Simulation summary

Formula	Space group	System	Theory	Result	measured
Zr2B	R3m	-	vdW-DF3-opt2	density of states within about 0.2 eV of the Fermi level 0.819 states/eV per atom	-
Rh2CuSi	Fm-3m	-	r2SCAN	density of states within about 0.2 eV of the Fermi level 0.364 states/eV per atom; mean Fermi velocity 5.551 10⁵ m/s; Drude plasma energy (mean over directions) 5.497 eV; resistivity times mean free path, ρλ (mean over directions) 11.66 10⁻¹⁶ Ω m²	-
VPd2Al	Fm-3m	on the lattice of VNi2Al	PBEsol	density of states within about 0.2 eV of the Fermi level 1.004 states/eV per atom; mean Fermi velocity 2.774 10⁵ m/s; largest spin moment on one atom 0.000 μB	-
trigonal Sr2YS3	P-3m1	in the Ca2YS3 lattice	TPSS	density of states within about 0.2 eV of the Fermi level 0.212 states/eV per atom	-
Ga2Al2N3Sb	P3m1	at 5 GPa	LDA	density of states within about 0.2 eV of the Fermi level 0.154 states/eV per atom	-
tetragonal Ti4CrC4	I4/m	-	HSE06	density of states within about 0.2 eV of the Fermi level 0.195 states/eV per atom; spin polarisation near the Fermi level 0.60 %; largest spin moment on one atom 2.862 μB	-
iridium	-	uniaxial strain ε = +0.8% along [110]	LDA	density of states within about 0.2 eV of the Fermi level 0.926 states/eV per atom; mean Fermi velocity 7.826 10⁵ m/s; Drude plasma energy (mean over directions) 10.62 eV; resistivity times mean free path, ρλ (mean over directions) 3.698 10⁻¹⁶ Ω m²; energy relative to the unstrained cell 1.631 meV/atom; uniaxial stress, positive in tension 4.861 GPa	Ir (Fm-3m): product of resistivity and mean free path 3.8 10⁻¹⁶ Ω m² (film, 295 K, by Fuchs' model, Fuchs-Sondheimer fit of resistivity against thickness)
LaZrPt2Ge2	P-3m1	-	PBEsol	density of states within about 0.2 eV of the Fermi level 0.496 states/eV per atom; shear modulus (Hill average) 53.61 GPa; Young's modulus (Hill average) 141.2 GPa; elastic constant C11 248.5 GPa; elastic constant C12 116.2 GPa; elastic constant C13 81.12 GPa	-
trigonal Si3C	P3m1	pressure: 5 GPa	GFN1-xTB (tight binding)	density of states within about 0.2 eV of the Fermi level 0.080 states/eV per atom	-
hexagonal gallium(II) selenide	P6_3/mmc	initialized in the NiAs-type phase	LDA	density of states within about 0.2 eV of the Fermi level 0.285 states/eV per atom; mean Fermi velocity 8.092 10⁵ m/s	-
hexagonal dicobalt germanide	-	-	r2SCAN	density of states within about 0.2 eV of the Fermi level 0.884 states/eV per atom	-
Ag2ScGe	P4/mmm	-	LDA	density of states within about 0.2 eV of the Fermi level 0.564 states/eV per atom; shear modulus (Hill average) 35.31 GPa; Young's modulus (Hill average) 95.62 GPa; elastic constant C11 146.0 GPa; elastic constant C12 114.5 GPa; elastic constant C13 86.72 GPa	-
NaCl-type zinc(II) selenide	-	-	LDA	density of states within about 0.2 eV of the Fermi level 0.348 states/eV per atom; mean Fermi velocity 5.235 10⁵ m/s; energy relative to the zinc blende structure 264.1 meV/atom	-
hexagonal CaCuAl	P-6m2	-	AM05	density of states within about 0.2 eV of the Fermi level 0.621 states/eV per atom; mean Fermi velocity 6.428 10⁵ m/s	-
tetragonal W2Al3	P4/m	-	MS-B86bl	density of states within about 0.2 eV of the Fermi level 0.603 states/eV per atom	-
rhombohedral VN2S6	R3	ε_biax = +2.25% in the (0001) plane, all other strains zero	SOGGA11	density of states within about 0.2 eV of the Fermi level 0.373 states/eV per atom	-